With r²SCAN, we obtain for monoclinic Ag$_{2}$YLaSr$_{2}$Se$_{6}$ (Cm) a wavenumber of the lowest-lying optical phonon at the Brillouin zone centre (negative if imaginary) of 21.16 1/cm.

With r²SCAN, we obtain for rhombohedral Sn$_{2}$CdZnO$_{6}$ (R3) a wavenumber of the lowest-lying optical phonon at the Brillouin zone centre (negative if imaginary) of 98.91 1/cm, an orientationally averaged electronic relative permittivity ε$_{r}$,∞ of 4.450 and a direction-averaged n(0) of 2.110.

With GLLB-SC, we obtain for monoclinic Zn$_{4}$Cd$_{2}$S$_{2}$TeSe$_{3}$ (C2) a hole eff. mass (directional harmonic avg.) of 0.303 m₀.

Calculations on monoclinic CoAsO$_{4}$ (C2/m) with HSE06+D3(BJ) yield an atomic volume of 10.1 Å³/atom.

With PET-OMAD-S (machine-learned potential), we obtain for hexagonal WTiN$_{2}$ (P$\bar{6}$m2) an E$_{form}$ of -1.01 eV per atom.

With GGA-PBEsol, we obtain for tetragonal Pd$_{2}$ZrIn (P4/mmm) an E$_{form}$ of -0.62 eV per atom.

With SCAN, we obtain for cubic SnAgLu$_{2}$ (Fm$\bar{3}$m) a mean density of states in a window of roughly ±0.2 eV centred on E$_{F}$ of 0.815 states/eV per atom and a mean Fermi velocity ⟨v$_{F}$⟩ of 3.927 10⁵ m/s.

Calculations on trigonal TlMgSbCl$_{6}$ (P312) with LDA (remark: doubtful) yield a m$_{e}$* of 1.19 m₀.

With SCAN+rVV10, we obtain for triclinic TeS (P1) an atomic volume of 28.1 Å³/atom.

Calculations on S (Cmcm) (at 2 GPa) with r²SCAN+D3(BJ) (remark: without LO-TO splitting) yield a highest phonon wavenumber at q = 0 (without LO–TO splitting) of 753 1/cm. Experimentally, S (Fddd) at ambient pressure has a highest zone-centre phonon of 476.8 cm⁻¹ (vibrational spectroscopy below 20 K).

Calculations on monoclinic Os$_{2}$Ca$_{2}$Ge$_{2}$C (C2/m) with r²SCAN yield an E$_{form}$ of -0.50 eV per atom.

Calculations on tetragonal PbZnCu$_{2}$Se$_{4}$ (I$\bar{4}$2m) with GGA-PBEsol (remark: doubtful; metallic, and in good metals electrons carry most of the heat; the lattice part leaves out scattering by electrons, so may be too high) yield a mean κ$_{lat}$ (T = 300 K) of 5.492 W/m-K, a κ$_{L}$ perpendicular to c at 300 K of 5.729 W/m-K, a c-axis κ$_{lat}$ at 300 K of 5.017 W/m-K and a directionally averaged lattice thermal conductivity at 300 K without isotope scattering of 5.539 W/m-K.

Calculations on tetragonal PdPtFeTa (I$\bar{4}$m2) ((001)-plane biaxial strain: -1%) with EAM (force field) (remark: doubtful: it relaxed to a cell whose proportions differ from the given one's by over 8%) yield a wavenumber of the lowest-lying optical phonon at the Brillouin zone centre (negative if imaginary) of 119.7 1/cm.

Calculations on monoclinic CsHF (C2/m) with PBEsol+D4 (remark: doubtful) yield a m$_{e}$* of 0.77 m₀.

With PBEsol+DMFT, we obtain for hexagonal TiBe$_{5}$ (P6/mmm) a largest long-lived d-shell local moment in the paramagnetic state of 0.202 μB, a largest instantaneous d-shell magnetic moment of 1.745 μB and a quasi-particle mass in units of the bare band mass of 1.197.

Calculations on tetragonal Cu$_{2}$Mo (I4/mmm) with r²SCAN yield an atomic volume of 12.9 Å³/atom.

With r²SCAN, we obtain for orthorhombic Nb$_{8}$AsP$_{7}$ (Cmm2) ((010)-plane biaxial strain: +1.6%) a first-shell P bond distance (max.) of 2.582 Å and a lattice strain perpendicular to the (010) planes of -1.268 %.

With r²SCAN, we obtain for orthorhombic Co$_{6}$Rh$_{3}$Pd (Amm2) (remark: doubtful: it includes the strain energy of another functional's geometry) an E$_{form}$ of 0.04 eV per atom.

With GGA-PBEsol, we obtain for LaRh2NiB (P4/mmm) a C33 of 281.7 GPa, a C44 of 41.38 GPa, a ħω_p (directional average) of 2.842 eV, a basal-plane Drude plasma energy ħω_p of 3.107 eV, a Drude plasma energy ħω_p along the c axis of 2.218 eV and an orientation-averaged ρλ product of 38.83 10⁻¹⁶ Ω m².

Calculations on In2GaAlAs4 (P-4m2) with GGA-PBEsol yield a wavenumber of the lowest-lying optical phonon at the Brillouin zone centre (negative if imaginary) of 48.77 1/cm, a mean κ$_{lat}$ (T = 300 K) of 15.93 W/m-K, a κ$_{L}$ perpendicular to c at 300 K of 17.41 W/m-K, a c-axis κ$_{lat}$ at 300 K of 12.98 W/m-K and a directionally averaged lattice thermal conductivity at 300 K without isotope scattering of 15.98 W/m-K.

With HSE, we obtain for tetragonal GePtO$_{4}$ (I4$_{1}$md) a calculated electronic band gap of 2.83 eV.

With r²SCAN, we obtain for TiSiO4 (P63mc) (remark: without LO-TO splitting) a highest phonon wavenumber at q = 0 (without LO–TO splitting) of 1150 1/cm.

With rigid-ion Morse (force field), we obtain for SrZrSi2O7 (C2) (+2% biaxial strain in the (001) plane) an atomic volume of 13.3 Å³/atom. In the lab, unstrained SrZrSi2O7 (P21/c) shows a volume of 13.28 Å³/atom (295 K, diffraction).

With r²SCAN+D3(BJ)-ATM, we obtain for SrAc2S2H4 (I4/mmm) a wavenumber of the lowest-lying optical phonon at the Brillouin zone centre (negative if imaginary) of 59.39 1/cm, an orientationally averaged electronic relative permittivity ε$_{r}$,∞ of 5.170 and a direction-averaged n(0) of 2.274.